- MgZn4S5 in R3m, -2.4% uniaxial strain along [11-20]: PBE0 calculated direct band gap 4.083 eV
- tetragonal BaTiO3 in P4mm, at 4 GPa: GW (G₀W₀@PBE) calculated direct band gap 3.489 eV [measured: BaTiO3 (tetragonal, P4mm) at ambient pressure: smallest direct gap 3.05 eV (single crystal, 298 K, from k^2 extrapolation, optical absorption edge)]
- GeSiO4 in Cmmm: B3LYP calculated direct band gap 5.396 eV
- B1 RbCl: r²SCAN calculated direct band gap 5.553 eV [measured: band gap 8.3 eV]
- Cd2V2O7 in C2/m, -3.6% biaxial strain in the (001) plane: GW (G₀W₀@PBE) calculated direct band gap 4.270 eV
- In3YAl2N6 in Cm: PBEsol calculated direct band gap 0.919 eV
- Mo3S4Se2, atomically thin sheet: LDA calculated direct band gap 1.721 eV
- 3R-WS2 in R3m, at 1.5 GPa: optB88-vdW calculated direct band gap 1.853 eV [measured: WS2 (3R, R3m) at ambient pressure: smallest direct gap 2.06 eV (77 K, A exciton transition energy, exciton binding not added)]
- Sr3PbF8 in Cmmm, on the lattice of Ca3PbF8: HSE06@PBE calculated direct band gap 6.508 eV
- Sr2ZrTiO6 in Fm-3m: LDA calculated direct band gap 2.338 eV
- CdZnNb2S7 in C2, -0.75% biaxial strain in the (001) plane: PBE0@PBE calculated direct band gap 2.281 eV
- TiGe2O6 in C222, at 7.5 GPa: PBE calculated direct band gap 4.301 eV
- wurtzite GaP: GW (G₀W₀@PBE) calculated direct band gap 2.016 eV [measured: GaP (P63mc): band gap 2.19 eV (nanostructure, film, 10 K, photoluminescence excitation)]
- Sc2Ge2Te5 in P-3m1, -1% uniaxial strain along [1-100]: rev-vdW-DF2 calculated direct band gap 0.762 eV
- La2TeO6 in R-3: GW (G₀W₀@PBEsol) calculated direct band gap 6.194 eV [measured: La2TeO6 (P212121): band gap 4.3 eV (powder, diffuse reflectance)]
- spinel MgIn2O4 in Fd-3m: LDA calculated direct band gap 1.871 eV
- CdZnS2 in P3m1: HSE06 calculated direct band gap 2.276 eV
- InGaO3 in Cm: AM05 calculated direct band gap 0.983 eV [measured: InGaO3 (β-Ga2O3 type, C2/m): band gap 3.3 eV (approximate)]
- GaAlN2O8 in C2: GW (G₀W₀@PBE) calculated direct band gap 7.018 eV
- AlGa3O6 in Cm: PBE0@PBE calculated direct band gap 5.240 eV [measured: Al0.5Ga1.5O3 (alloy, monoclinic beta, C2/m): band gap 5.15 eV (film, XPS energy loss onset)]
- epsilon-FeSi, +0.8% uniaxial strain along [111]: HSE03 (remark: doubtful: the step to a band edge, which was taken from another method's bands, may not hold here) calculated direct band gap 1.284 eV [measured: unstrained FeSi (cubic FeSi (B20), P213): smallest direct gap 0.07 eV (single crystal, 7 K, spectroscopic ellipsometry)]
- anatase TiO2 in I4_1/amd: PBEsol calculated direct band gap 2.241 eV [measured: smallest direct gap 3.98 eV (anatase, experiment quoted from earlier work)]
- CsTlCl3 in Fm-3m: rev-vdW-DF2 calculated direct band gap 1.555 eV
- Al6P5As in Cm, on the lattice of Ga6P5As: HSE06@PBE calculated direct band gap 1.271 eV